Within PBEsol+DMFT, Pt3NiCo4 [Cm] (lattice fixed to that of Co4PdPt3) is found to have a calculated energy gap of 0.00 eV.
Within hybrid DFT (HSE06), hexagonal CdSe (under uniaxial strain of +1.2% in the [1-100] direction) is found to have a calculated energy gap of 1.50 eV. Experimentally, unstrained CdSe (hexagonal, P63mc) has a band gap of 1.8 eV.
V2Se3 [R-3c] was studied in r2SCAN+SOC, where its calculated energy gap equals 0.00 eV.
Al2WZr2 [P4/mbm] was studied in HSE12s, where its calculated energy gap equals 0.00 eV.
Within hybrid DFT (HSE06), BiScO3 [P-1] is found to have a calculated energy gap of 3.70 eV.
PtN2 [Pa-3] (-1.5% biaxial strain in the (111) plane, other dimensions held) was studied in hybrid DFT (HSE06), where its calculated energy gap equals 2.88 eV.
Within DFT-PBEsol, TiO2-II is found to have a calculated energy gap of 2.62 eV. As measured, TiO2 (Pbcn) has a band gap of 3.18 eV (powder, nanostructure, valence-loss EELS and UV-VIS diffuse reflectance).
Within hybrid DFT (HSE06), NiCuRh4Ru6 [P3m1] is found to have a calculated energy gap of 0.00 eV.
Within HSE06@PBE, SnSi5C6 [R3] is found to have a calculated energy gap of 3.28 eV.
Within r2SCAN+rVV10, Ta5Cr4Mo [P4/mmm] is found to have a calculated energy gap of 0.00 eV.
phenanthrene (C14H10) was studied in HSE06+D3, where its calculated energy gap equals 3.71 eV.
Within TASK, MgZnS2 [Pmc21] (-1.2% uniaxial strain along [010]) is found to have a calculated energy gap of 4.45 eV.
Ge2C [C222_1] was studied in hybrid DFT (HSE06), where its calculated energy gap equals 0.00 eV.
ScLaMg6 [P4/mmm] was studied in DFT (r2SCAN), where its calculated energy gap equals 0.00 eV.
Within hybrid DFT (HSE06), Ni3As2O8 [P-1] (remark: doubtful: the run may have ended in a false, metastable or unconverged electronic or spin state) is found to have a calculated energy gap of 4.21 eV.
Ga2TiZn [P4/mmm] was studied in hybrid DFT (HSE06), where its calculated energy gap equals 0.00 eV.